Task: estimate the DFT-PBEsol result for Au8InSn2 intermetallic in C2/m (-0.75% equibiaxial strain in (001)).
Answer: lattice parameter along the a axis 15.13 Å, unit-cell edge length b 4.104 Å, length of lattice vector c 6.769 Å, volumetric mass density 15.70 g/cm^3, nearest-neighbor distance averaged over all atoms 2.881 Å and minimum distance from Au to its nearest neighbors 2.855 Å

Task: estimate the DFT (r2SCAN) result for CsNaTlBi intermetallic in R3m.
Answer: orientationally averaged effective hole mass (harmonic average) 0.485 m_e

Task: estimate the DFT (LDA) result for TiPt2S3Se3 in P3m1 (on the lattice of ZrPt2S3Se3).
Answer: computed bandgap 0.26 eV

Task: estimate the DFT (LDA) result for Sc2ZrPd in P4/mmm.
Answer: computed bandgap 0.00 eV

Task: estimate the hybrid DFT (HSE06) result for cesium manganese bromide in P6_3/mmc (+2% biaxial strain parallel to (0001), zero out-of-plane strain) (remark: not the ground state).
Answer: orientationally averaged effective hole mass (harmonic average) 1.075 m_e and largest atomic spin magnetic moment 4.623 Bohr magnetons
Experiment gives unstrained CsMnBr3 (CsNiCl3 type, P63/mmc) an ordered moment of 3.5 μB (for Mn, 4.5 K).

Q: What does DFT (r2SCAN) give for Ag5CoAl4 intermetallic in P4/mmm (using the Ir5CoAl4 cell parameters) (remark: doubtful: the cell isn't fully relaxed)?
A: The density of states within about 0.2 eV of the Fermi energy is 0.404 states/eV per atom, the spin polarization P close to the Fermi level is -53.22 % and the largest atomic spin magnetic moment is 1.659 Bohr magnetons.

Task: estimate the WC result for TaPdNi2 in P4/mmm (on the lattice of TaFeNi2).
Answer: density of states within about 0.2 eV of the Fermi energy 1.514 states/eV per atom, mean Fermi speed 2.002 10⁵ m/s and largest atomic spin magnetic moment 0.001 Bohr magnetons

Q: What does HSE06+BSE give for C10H10Cl2CdN6O2 in P-1?
A: The EB of the lowest-lying direct exciton is 2.374 eV.

Q: What does hybrid DFT (HSE06) give for strontium ruthenium aluminum oxide (Sr2RuAlO6) in Fm-3m (-1% equibiaxial strain in (001)) (remark: not the ground state)?
A: The largest atomic spin magnetic moment is 2.067 Bohr magnetons, the ΔE vs. the undeformed cell is 2.681 meV/atom and the mean in-plane stress (negative in compression) is -3.607 GPa.

Q: What does hybrid DFT (HSE06) give for Fe3Sn intermetallic in P6_3/mmc (+1% equibiaxial strain in (10-10)) (remark: doubtful: the cells may differ in a second way, such as a distortion that only some of them made, so their differences needn't come from the stated change)?
A: The magnetization M is 2.16 μ_B/atom.
Experiment gives unstrained Fe3Sn (P63/mmc) a saturation moment per atom of 1.7 μB (single crystal, 2 K, SQUID magnetometry).

Task: estimate the r2SCAN+D3(BJ) result for NbPt4S4Se6 in P3m1.
Answer: volumetric mass density 7.934 g/cm^3, nearest-neighbor distance averaged over all atoms 2.474 Å, lattice parameter along the a axis 3.613 Å, length of lattice vector c 27.32 Å and avg. NN distance at the Nb site (6 neighbors) 2.573 Å

Task: estimate the DFT (r2SCAN) result for V3Fe2Pt intermetallic in P3m1 (remark: doubtful).
Answer: formation energy 0.05 eV/atom

Q: What does DFT-PBEsol give for Ag2HgBr2I2 in P1?
A: The orientationally averaged effective hole mass (harmonic average) is 0.469 m_e, the shear modulus (VRH average) is 5.09 GPa, the VRH-averaged elastic modulus E is 13.62 GPa, the Poisson's ratio (Voigt–Reuss–Hill average) is 0.338 and the vL (polycrystal) is 1.878 km/s.

Task: estimate the DFT (r2SCAN) result for Fe4Cu3Pt2 intermetallic in Imm2.
Answer: magnetization M 1.41 μ_B/atom

Task: estimate the HSE06+D3(BJ) result for C10H8Cl2AgI2N2 in P-1 (-3.6% biaxial strain in the (001) plane).
Answer: cell volume per atom 12.8 Å³ per atom

Q: What does AM05 give for MnPtCu2 intermetallic in I4/mmm (spiral order, spins rotating in 120° steps)?
A: The magnetization M is 0.00 μ_B/atom.

Q: What does DFT (r2SCAN) give for tungsten ruthenium iridium oxide (WRuIr2O8) in Cmm2 (uniaxial [100] strain of +2%)?
A: The cell volume per atom is 11.1 Å³ per atom.

Task: estimate the hybrid DFT (HSE06) result for TiNiAl4 intermetallic in P2/c.
Answer: computed bandgap 0.00 eV

Task: estimate the PET-MAD-S 1.6 (machine-learned potential) result for Sc2Ag2Cu2CdIn in P-4m2.
Answer: cell volume per atom 17.7 Å³ per atom

Task: estimate the DFT (r2SCAN) result for TiAlO3 in R-3 (+0.5% biaxial strain in the (0001) plane).
Answer: cell volume per atom 9.6 Å³ per atom

Q: What does DFT (r2SCAN) give for americium(II) iodide in P2_1/c?
A: The largest atomic spin magnetic moment is 6.754 Bohr magnetons.

Q: What does DFT-PBEsol give for barium copper arsenide (BaCu2As2) in P4/nmm?
A: The formation energy is -0.56 eV/atom.

Task: estimate the DFT-PBEsol result for Ni2Ag2Cu3Al3 intermetallic in Cm.
Answer: density of states within about 0.2 eV of the Fermi energy 0.387 states/eV per atom

Task: estimate the PET-OMat-S (machine-learned potential) result for LuMn2Al5 intermetallic in I4/mmm.
Answer: Debye temperature from elastic constants 462.6 K

Task: estimate the DFT (r2SCAN) result for SiO2 in P6322 (-2.4% uniaxial strain along [11-20]) (remark: doubtful: the cells may differ in a second way, such as a distortion that only some of them made, so their differences needn't come from the stated change).
Answer: orientationally averaged effective hole mass (harmonic average) 1.977 m_e, ΔE vs. the undeformed cell -0.125 meV/atom and uniaxial stress σ (positive in tension) -0.693 GPa

Q: What does WC give for GeSe in Pm-3m?
A: The density of states within about 0.2 eV of the Fermi energy is 0.579 states/eV per atom and the mean Fermi speed is 8.064 10⁵ m/s.

Q: What does SOGGA give for CsMoSeO6 in P312?
A: The cell volume per atom is 16.8 Å³ per atom.

Q: What does hybrid DFT (HSE06) give for SnPt2S2Se4 in P3m1 (remark: doubtful: it includes the strain energy of another functional's geometry)?
A: The formation energy is -0.43 eV/atom.

Q: What does hybrid DFT (HSE06) give for akermanite dicalcium magnesium disilicate?
A: The computed bandgap is 6.26 eV.
In the lab, it shows an optical gap of 7.0 eV (roughly, between 10 K and room temperature, from the excitation spectra of Eu²⁺).

Task: estimate the DFT-PBEsol result for YPt2Ge2 in P4/nmm.
Answer: formation energy -0.91 eV/atom

Task: estimate the hybrid DFT (HSE06) result for rhodium manganese arsenide (Rh3MnAs4) in Pm.
Answer: formation energy -0.58 eV/atom

Task: estimate the DFT (LDA) result for VZn3 intermetallic in P6_3/mmc (using the VAu3 cell parameters).
Answer: density of states within about 0.2 eV of the Fermi energy 1.026 states/eV per atom and largest atomic spin magnetic moment 2.217 Bohr magnetons